Simulation summary

At the DFT-r2SCAN level, HgSi2O5 in No. 14 shows a theoretical density of 4.38 g/cc, a signed distance to the hull of all other phases (positive above) of 33 meV atom⁻¹ and a cohesion energy of 5.33 eV per atom. At the DFT-r2SCAN level, ScTiSbO6 in No. 149 (temperature: 300) shows a r2SCAN BTE lattice thermal conductivity along c at 300 K of 6.64 W m-1 K-1. According to DFT-r2SCAN, TiWO2 in Pmn21 (remark: the magnetic order is undecided) has an energy advantage of parallel spin alignment over the best alternative arrangement of 0.0 meV per magnetic atom. According to DFT-r2SCAN, the (111) HgGe2O5 surface in No. 15 has an E_surf of 0.7 J m-2. At the r²SCAN+rVV10 level, La5BiTe4 in No. 139 shows a magnetic moment per atom of 0.0 μB per atom. According to HSEsol, Hg3V2O6 in No. 2 has an average volume per atom of 16 Å³/atom. At the DFT-r2SCAN level, GdAgTi2O6 in No. 31 (remark: the magnetic order is undecided) shows a magnetic moment per atom of 0.7 μB per atom. According to Boltzmann equation in r²SCAN+U, Zn5Ni2O9 in No. 142 (temperature: 300) has an average frequency-normalised phonon broadening at 300 K at the r2SCAN+U level of 3.4 % and a r2SCAN+U coherence fraction κ_C/(κ_P + κ_C) at 300 K of 26 %. At the DFT (LDA) level, TiMo4N3 in No. 66 shows a theoretical density of 8.97 g/cc, a signed distance to the hull of all other phases (positive above) of 50 meV atom⁻¹ and a density of states at the Fermi energy of 0.52 per eV per atom. At the Boltzmann equation in r²SCAN+U, with Mg's mass set to 65.4 level, Pb3Mg2GeV2O12 in No. 142 (temperature: 300, mass of: Mg, mass: 65.4) shows a coherence fraction κ_C/κ_L at 300 K (r2SCAN+U, BTE, one element's mass changed) of 63.60 %, a relative contribution of four-phonon processes to the scattering of heat-carrying modes at 300 K, from the r²SCAN+U Boltzmann transport equation with the atomic mass of one element modified of 20.6 %, a Λ_50 at 300 K (phonon BTE, r2SCAN+U, mass of one element changed) of 1.7 nm, a lattice thermal conductivity along the a axis at 300 K from the Boltzmann transport equation using r²SCAN+U, with the mass of one element altered of 0.94 W m-1 K-1, a κ_lat,b(300 K) from r²SCAN+U BTE calculations with the mass of one atomic species changed of 0.94 W m-1 K-1 and a κ_L along c at 300 K (r2SCAN+U BTE, modified mass for one element) of 0.88 W m-1 K-1. According to Boltzmann equation in PET-MAD, on a structure that the potential relaxed and DFT didn't, Ag2InGaTe4 in No. 121 (temperature: 300) has an average lattice thermal conductivity at 300 K from the Boltzmann transport equation with a machine-learned potential of 2.15 W m-1 K-1, a MLIP-BTE lattice thermal conductivity κ_L in the best-conducting direction at 300 K of 2.25 W m-1 K-1, a Boltzmann-transport lattice thermal conductivity κ_l along the poorest-conducting direction at 300 K from a machine-learned force field of 1.96 W m-1 K-1, a κ_L,max/κ_L,min at 300 K (MLIP, BTE) of 1.15, an orientation-averaged phonon thermal conductivity at 300 K excluding phonon-isotope scattering (BTE with MLIP force constants) of 2.16 W m-1 K-1 and an average fractional linewidth Γ/ω at T = 300 K from the phonon BTE with an ML potential of 3.44 %. According to r²SCAN+rVV10, LiLuMg2Cd4Te8 in No. 164 has a magnetic moment per atom of 0.0 μB per atom. According to HSE06 with spin-orbit coupling where it matters, at 300 K, Hf2OS3 in P21/m (carriers: electrons) has a m*_DOS,e (HSE06) of 3.35 m₀. At the DFT-r2SCAN level, the (111) NiS surface in No. 225 (non-spin-polarized) shows an electron work function of 5.0 eV. At the DFT-r2SCAN level, Sr4RuO6 in No. 167 shows a theoretical density of 5.59 g/cc, a signed distance to the hull of all other phases (positive above) of -2 meV atom⁻¹ and a cohesion energy of 5.36 eV per atom. At the r²SCAN+rVV10 level, the (010) surface of Nb5SiSb2 in Pnma shows an electron work function of 4.5 eV. At the DFT-r2SCAN level, the (110) MgIn2I4 surface in No. 135 shows an E_surf of 0.0 J m-2. At the G₀W₀@r²SCAN level, AlGe2N4 in No. 122 shows a reduction in band dispersion at E_F by G₀W₀ corrections to r²SCAN of 6 %, an occupied band width W_occ (G0W0 starting from r²SCAN) of 10.57 eV and a G_0W_0(r²SCAN) QP spectral weight Z at the Fermi energy of 0.54. According to DFT-r2SCAN, Al2TiO5 in No. 62 has a static k value of 26. At the r²SCAN+rVV10 with independent particles and G0W0's gap, where absorption reaches 1 per μm level, perovskite SrHfS3 in Pnma (gap: G0W0, wavelength: 248, thickness: 500) shows a threshold energy hν for an absorption coefficient of 1 per micron of 2.72 eV. At the DFT-r2SCAN level, LiTi3Pt2O in Fd-3m (remark: with spin-orbit coupling) shows a signed distance to the hull of all other phases (positive above) of 102 meV atom⁻¹. According to DFT-r2SCAN, Lu5Zr2TiN8 in No. 12 has an average volume per atom of 12 Å³/atom. According to Boltzmann equation in PET-MAD, on a structure that the potential relaxed and DFT didn't, HfTe5 in No. 63 (temperature: 300) (remark: without scattering by electrons) has an average lattice thermal conductivity at 300 K from the Boltzmann transport equation with a machine-learned potential of 1.58 W m-1 K-1, a MLIP-BTE lattice thermal conductivity κ_L in the best-conducting direction at 300 K of 3.04 W m-1 K-1, a Boltzmann-transport lattice thermal conductivity κ_l along the poorest-conducting direction at 300 K from a machine-learned force field of 0.26 W m-1 K-1, a κ_L,max/κ_L,min at 300 K (MLIP, BTE) of 11.56, an orientation-averaged phonon thermal conductivity at 300 K excluding phonon-isotope scattering (BTE with MLIP force constants) of 1.60 W m-1 K-1 and a lattice thermal conductivity κ_a at 300 K (Boltzmann transport, ML potential) of 3.04 W m-1 K-1. Measurements on HfTe5 (Cmcm) find a thermal conductivity of 0.41 W/(m K) (single crystal, along b, 295 K, time-domain thermoreflectance). At the r²SCAN+rVV10 level, Zn2BiSb3 in No. 76 shows a bulk modulus of 44 GPa. At the rev-vdW-DF2 level, IrC3O3Cl in Pma2 shows a formation energy of -0.7 eV per atom. At the Boltzmann equation in PET-MAD, on a structure that the potential relaxed and DFT didn't level, HgGa2SiAs4 in No. 121 (temperature: 300, grain: 50) shows a κ_C/(κ_P + κ_C) at 300 K (phonon BTE, ML potential) of 1.04 %, a relative weight of the four-phonon channel in the scattering of phonons that carry heat, from MLIP-based Boltzmann transport at 300 K of 13.2 %, a phonon MFP at 50% of cumulative κ_L at 300 K from the Boltzmann transport equation with an MLIP of 71.9 nm, a lattice thermal conductivity κ_a at 300 K (Boltzmann transport, ML potential) of 8.97 W m-1 K-1, a b-axis lattice thermal conductivity at 300 K (machine-learned interatomic potential, phonon BTE) of 8.97 W m-1 K-1 and a MLIP-based BTE lattice thermal conductivity along c at 300 K of 7.65 W m-1 K-1. At the DFT-r2SCAN level, Sc4Mo5C9 in C2/m shows a formation energy of -0.4 eV per atom. At the r²SCAN+rVV10 level, Ba4Pt in No. 65 (remark: the magnetic order is undecided) shows a magnetic moment per atom of 0.1 μB per atom. At the r²SCAN+rVV10 level, rock-salt CdTe in Fm-3m shows a magnetic moment per atom of 0.0 μB per atom. According to Boltzmann equation in the hybrid HSE06, Al2Si2O7 in No. 2 (temperature: 300) has an average lattice thermal conductivity at 300 K from the Boltzmann transport equation (HSE06) of 24.93 W m-1 K-1, a lattice thermal conductivity along the least conductive direction at 300 K (BTE, HSE06) of 21.28 W m-1 K-1, a ratio of maximum to minimum directional lattice thermal conductivity at 300 K from the Boltzmann transport equation with HSE06 of 1.28, a mean relative phonon linewidth at 300 K (BTE, HSE06) of 0.99 % and a wave-like tunneling fraction of κ_L at 300 K from the Boltzmann transport equation with HSE06 of 1.57 %. According to phonons alone in r²SCAN, at 300 K, Sc3TiN4 in No. 221 (spin-orbit: if heavy) has a phonon contribution to the electrical resistivity at 300 K at the r2SCAN level, with any spin-orbit coupling (SOC) correction included of 28.30 μΩ·cm and an electron λ_mfp (300 K, r2SCAN, any SOC correction applied) of 6.5 nm. At the r²SCAN+rVV10 level, ThCu5Sn in Pnma shows a theoretical density of 10.14 g/cc, a signed distance to the hull of all other phases (positive above) of -1 meV atom⁻¹, a cohesion energy of 4.60 eV per atom and a density of states at the Fermi energy of 0.29 per eV per atom.